crystal & symmetry & case & theory & remark & result & experimental value \\
\hline
Cu3SbS4 & P-43m & ε_[111] = +2.4%, uniaxial & r2SCAN & without LO-TO splitting & highest optical phonon frequency at Γ 300 cm⁻¹ & Cu3SbS4 (I-42m): highest zone-centre phonon 344 cm⁻¹ (film, Raman) \\
ZrAuAl & P6_3mc & - & PET-OMat-S (machine-learned potential) & - & elastic constant C44 69.47 GPa; Poisson's ratio (Voigt–Reuss–Hill average) 0.275; isotropic aggregate VP 4.647 km s⁻¹; S-wave velocity of the polycrystalline material 2.590 km s⁻¹; elastic-constant Debye temperature TD 322.1 K & - \\
delta′-dititanium nitride & I4_1/amd & -2% equibiaxial strain in (100) & GFN1-xTB (tight binding) & - & mean atomic volume 12.1 A^3/atom & unstrained Ti2N (I41/amd): volume 12.58 Å³/atom (diffraction) \\
KRb3Pd2O4 & Cm & - & PBEsol & - & average electron effective mass 2.05 m0 & - \\
CaYCuAg & F-43m & in the unit cell of CaYAuAg & r2SCAN & - & density of states within about 0.2 eV of the Fermi energy 0.712 states/eV per atom; mean carrier speed at the Fermi energy 5.596 10⁵ m/s; direction-averaged Drude plasma frequency 5.515 eV; ρ × λ (directional average) 9.890 10⁻¹⁶ Ω m² & - \\
TiNbV2N4 & P3m1 & - & r2SCAN & - & E_f -1.31 eV per atom & - \\
rutile iridium oxide & - & ε_[100] = +2%, uniaxial & HISS+SOC & - & minimum optical phonon frequency ω_min at the Γ point (imaginary modes negative) -152.9 cm⁻¹ & - \\
ordered Sn0.2Si0.3Ge0.5 & R3m & - & PBEsol & - & Voigt–Reuss–Hill shear modulus 39.68 GPa; aggregate Young's modulus Y (VRH) 98.90 GPa; elastic constant C11 118.8 GPa; elastic constant C12 40.50 GPa; elastic constant C13 32.04 GPa; elastic constant C33 138.2 GPa & - \\
Ti2ZnAl3 & R-3m & - & PBEsol & - & minimum optical phonon frequency ω_min at the Γ point (imaginary modes negative) 96.47 cm⁻¹ & - \\
L12 NbRu3 & - & - & LDA & - & minimum optical phonon frequency ω_min at the Γ point (imaginary modes negative) 144.8 cm⁻¹ & - \\
Ba4Cu2AsP & P2/m & - & PET-MAD-S 1.6 (machine-learned potential) & - & Voigt–Reuss–Hill shear modulus 13.61 GPa; aggregate Young's modulus Y (VRH) 34.34 GPa; Poisson's ratio (Voigt–Reuss–Hill average) 0.261; isotropic aggregate VP 3.069 km s⁻¹; S-wave velocity of the polycrystalline material 1.744 km s⁻¹; elastic-constant Debye temperature TD 174.4 K & - \\
TiNb3C4 & Pm-3m & - & PBEsol & - & mean atomic volume 10.8 A^3/atom & - \\
CsK2In2I5 & C2/m & - & PBEsol & - & E_f -1.20 eV per atom & - \\
CaAuPtGe2 & I-4m2 & - & optB86b-vdW & - & E_f -0.57 eV per atom & - \\
ordered SnS1.5Se0.5 & P-1 & - & rVV10 & without LO-TO splitting & highest optical phonon frequency at Γ 301 cm⁻¹ & - \\
B2NP & P-4m2 & -1.2% biaxial strain in the (110) plane & GFN1-xTB (tight binding) & - & calculated band gap 2.49 eV & - \\
CaCo2Si2N & I4/mmm & - & PBEsol & - & E_f -0.81 eV per atom & - \\
Ag2ZnI4 (silver tetraiodozincate) & P-42m & - & WC & - & E_f -0.51 eV per atom & - \\
4H-tin disulfide & - & strained +2.25% in shear between [1-100] and [11-20] & r2SCAN+D3(BJ) & - & calculated direct gap Eg,dir 1.845 eV & unstrained SnS2 (CdI2 type, P-3m1): smallest direct gap 2.88 eV (single crystal, forbidden direct transitions, optical absorption) \\
La2ScSnN & P4/mmm & - & vdW-DF & - & mean atomic volume 25.2 A^3/atom & - \\
YScCTe & P-6m2 & - & r2SCAN & - & mean atomic volume 20.3 A^3/atom & - \\
BaCa4Cd & P4/mmm & - & HSEsol & - & minimum optical phonon frequency ω_min at the Γ point (imaginary modes negative) 39.86 cm⁻¹ & - \\
HfSiO4 (hafnium silicate) & P4/nbm & - & HSE06 & - & calculated band gap 5.69 eV & HfSiO4 (amorphous): band gap 6.0 eV \\
AgCuBi2S2Te2 & C2 & - & HSE06 & - & calculated direct gap Eg,dir 0.953 eV; hole effective mass mh* harmonically averaged over directions 0.560 m0 & - \\